Simulation summary

cubic cesium niobium iodide (CsNbI6) in F-43m was studied in HSE06, where its calculated minimum direct band gap equals 1.23 eV.
Within r²SCAN, trigonal SrMn2Bi2 intermetallic in P-3m1 is found to have a mass density of 6.79 g/cm3 and a cohesive energy (E_coh) of 3.03 eV atom⁻¹.
hexagonal sodium iron nickel arsenide (Na2Fe3Ni9As7) in P-6 was studied in r²SCAN, where its heat of formation equals -0.26 eV atom⁻¹.
monoclinic gadolinium oxyfluoride (GdOF) in C2/m was studied in r²SCAN, where its net magnetization equals 0.00 μB per atom.
cubic antiperovskite K3OI was studied in r2SCAN+rVV10, where its heat of formation equals -1.44 eV atom⁻¹.
Experiment gives MgSO4 (Pnma) a volume of 11.30 Å³/atom (4 K, diffraction). Within r²SCAN, tetragonal magnesium sulphate (MgSO4) in I-4 is found to have a mean atomic volume of 17.0 Å^3/atom.
Within r²SCAN, tetragonal LaEuON in P4/mmm is found to have a heat of formation of -2.28 eV atom⁻¹.
tetragonal europium hafnium oxide (EuHfO3) in I4/mcm was studied in r²SCAN, where its heat of formation equals -3.60 eV atom⁻¹.
elpasolite K2LiScF6 was studied in r2SCAN0, where its calculated bandgap equals 10.86 eV.
LuCoGaO4 in R3m was studied in r2SCAN+U, where its largest atomic magnetic moment equals 2.52 μB and its μ_0M_s equals 0.00 T.
tetragonal potassium gold chromium fluoride (K2AuCrF6) in I4/mmm was studied in r2SCAN+U, where its net magnetization equals 0.00 μB per atom.
Within r2SCAN+rVV10, BaSr2Br6 in P-31m is found to have a heat of formation of -2.39 eV atom⁻¹.
Within r²SCAN, tetragonal barium rhenium technetium oxide (Ba2ReTcO6) in P4/mmm is found to have a calculated minimum direct band gap of 0.96 eV.
LuTiSi in P4/nmm was studied in r²SCAN, where its mean atomic volume equals 19.4 Å^3/atom.
Th2N2Te in I4/mmm was studied in HSE06, where its heat of formation equals -1.98 eV atom⁻¹.
Within r2SCAN+rVV10, monoclinic cesium copper telluride (CsCuTe4) in P2_1/c is found to have a mass density of 5.52 g/cm3, a signed distance to the hull of all other phases (positive above) of 8 meV atom⁻¹ and a cohesive energy (E_coh) of 2.89 eV atom⁻¹.